First-principles data

Task: estimate the DFT-r2SCAN result for Ta2EuO6 [P-31m].
Answer: formation enthalpy -3.23 eV per atom

Q: What does DFT-r2SCAN give for ZnMgY [P-62m]?
A: The magnetic moment is 0.00 Bohr magnetons per atom.

Q: What does DFT-r2SCAN give for RbKCu2F6 [P4/m]?
A: The largest atom-resolved magnetic moment is 0.73 Bohr magnetons, the magnetic polarization J is 0.00 T and the magnetic energy difference ΔE = E_other − EFM (lowest-energy other order) is -55 meV per magnetic atom.

Task: estimate the DFT-PBE result for Rb3LiPb4 [Cmcm].
Answer: magnetic moment 0.00 Bohr magnetons per atom

Q: What does rev-vdW-DF2 give for Hf2Tl3Br9 [P6_3/m]?
A: The magnetic moment is 0.00 Bohr magnetons per atom.

Task: estimate the DFT-r2SCAN result for CuCaO2 [P4/mmm].
Answer: computed direct gap Eg^dir 1.03 eV

Q: What does DFT-r2SCAN give for CaGeF6 [R-3] (no spin)?
A: The formation enthalpy is -3.30 eV per atom.

Q: What does DFT-PBEsol give for antiperovskite PtCr3N?
A: The formation enthalpy is -0.44 eV per atom.

Q: What does DFT-r2SCAN give for CuNiSc3Si [Cmcm]?
A: The computed Eg is 0.00 eV.

Q: What does r²SCAN+U give for VLaSrO4 [I4mm]?
A: The formation enthalpy is -3.22 eV per atom.

Q: What does r²SCAN+rVV10 give for AgCsF5 [Ima2]?
A: The density ρ is 4.39 g cm⁻³, the formation energy ΔEcp relative to the most competing phases is 84 meV atom⁻¹ and the cohesive energy per atom is 2.84 eV per atom.

Task: estimate the DFT-PBE result for AlSbO4 [P2_1/c].
Answer: computed direct gap Eg^dir 1.62 eV

Task: estimate the DFT-HSE06 result for GaTlSe2 [I4/mcm].
Answer: atomic volume 27.0 Å3/atom
Measurements on GaTlSe2 (I4/mcm) find a volume of 26.01 Å³/atom (diffraction).

Task: estimate the DFT (LDA) result for LiBC [P-6m2].
Answer: atomic volume 7.3 Å3/atom

Task: estimate the DFT-r2SCAN result for TcW3(211) surface [Fm-3m].
Answer: work function φ 4.35 eV

Task: estimate the DFT-HSE06 result for SnTlLiTe2 [P4/nmm].
Answer: computed direct gap Eg^dir 1.01 eV